Computed values

Calculations on ordered Ta3Te1.5S0.5 [Amm2] with rVV10 yield a cell volume per atom of 22.4 Å3/atom.
Calculations on PdNi2InSb [P3m1] (under 5 GPa pressure) with DFT-r2SCAN yield a cell volume per atom of 15.8 Å3/atom.
Calculations on BaAgZn2Ga [Imm2] with vdW-DF2 yield a cell volume per atom of 26.5 Å3/atom.
With DFT (LDA), we obtain for Hg3S2Se [Imm2] a cell volume per atom of 25.8 Å3/atom.
With DFT-HSE06, we obtain for Ge6SiC [R3m] (uniaxial strain ∥ [0001]: +1%) a cell volume per atom of 19.9 Å3/atom.
Calculations on CaSn2Se3 [Immm] with DFT-PBEsol yield a cell volume per atom of 26.3 Å3/atom.
With WC, we obtain for Hf2Se [P63/mmc] a cell volume per atom of 20.4 Å3/atom.
With PET-OMat-S+D3(BJ) (machine-learned potential), we obtain for CdGa4Bi4Te [R3m] (biaxial ε∥ = +3%, (11-20) plane) a cell volume per atom of 34.2 Å3/atom.
Calculations on NbW2CN2 [Cm] with DFT-HSE06 yield a cell volume per atom of 10.3 Å3/atom.
With MS1, we obtain for NaAu3TiTe4 [P-43m] a cell volume per atom of 29.4 Å3/atom.
Calculations on HfZr2VN4 [Pmmm] with SevenNet-0 (machine-learned potential) yield a cell volume per atom of 11.4 Å3/atom.
Calculations on ordered YTe1.25Se0.75 [Fmm2] with DFT-r2SCAN yield a cell volume per atom of 26.9 Å3/atom.
With SOGGA, we obtain for MoO2 [Fm-3m] a cell volume per atom of 9.7 Å3/atom. Measurements on MoO2 (P21/c) find a volume of 10.96 Å³/atom (diffraction).
With SevenNet-0 (machine-learned potential), we obtain for W2AlC [Cm] a cell volume per atom of 13.4 Å3/atom.
With r2SCAN+SOC, we obtain for InSn [P4/mmm] (uniaxial strain ∥ [100]: -1%) (remark: doubtful: the k-mesh, or the interpolation on it, may be too coarse) a cell volume per atom of 26.8 Å3/atom.
Calculations on NaGaSTe [Cc] with r2SCAN+SOC yield a cell volume per atom of 27.7 Å3/atom.
Calculations on LiTe [P-1] with DFT-HSE06 yield a cell volume per atom of 27.6 Å3/atom.
Calculations on CuAuSn [I4/mmm] (uniaxial strain ∥ [110]: +4.5%) with DFT-PBEsol yield a cell volume per atom of 18.0 Å3/atom.
Calculations on Zr3Rh2Cu [P4/mmm] with r2SCAN+rVV10 yield a cell volume per atom of 17.3 Å3/atom.
Calculations on cubic perovskite SrSiO3 (uniaxial strain ∥ [110]: +1.5%) with r2SCAN+rVV10 yield a cell volume per atom of 9.9 Å3/atom. When unstrained SrSiO3 (C2/c) is measured, the volume is 14.87 Å³/atom (293 K, diffraction).
Calculations on MoW2N6 [C222] with optB88-vdW yield a cell volume per atom of 21.0 Å3/atom.
Calculations on SrIr2Ge2 [I4/mmm] with rev-vdW-DF2 yield a cell volume per atom of 19.3 Å3/atom.
With rVV10, we obtain for AsFCl2 [Cm] (under 6 GPa pressure) a cell volume per atom of 19.6 Å3/atom.
With HISS, we obtain for Cu2ZnSnSe4 [I-42m] (uniaxial strain ∥ [110]: -0.8%) a cell volume per atom of 23.0 Å3/atom. Experimentally, unstrained Cu2ZnSnSe4 (I-42m) has a volume of 22.93 Å³/atom (diffraction).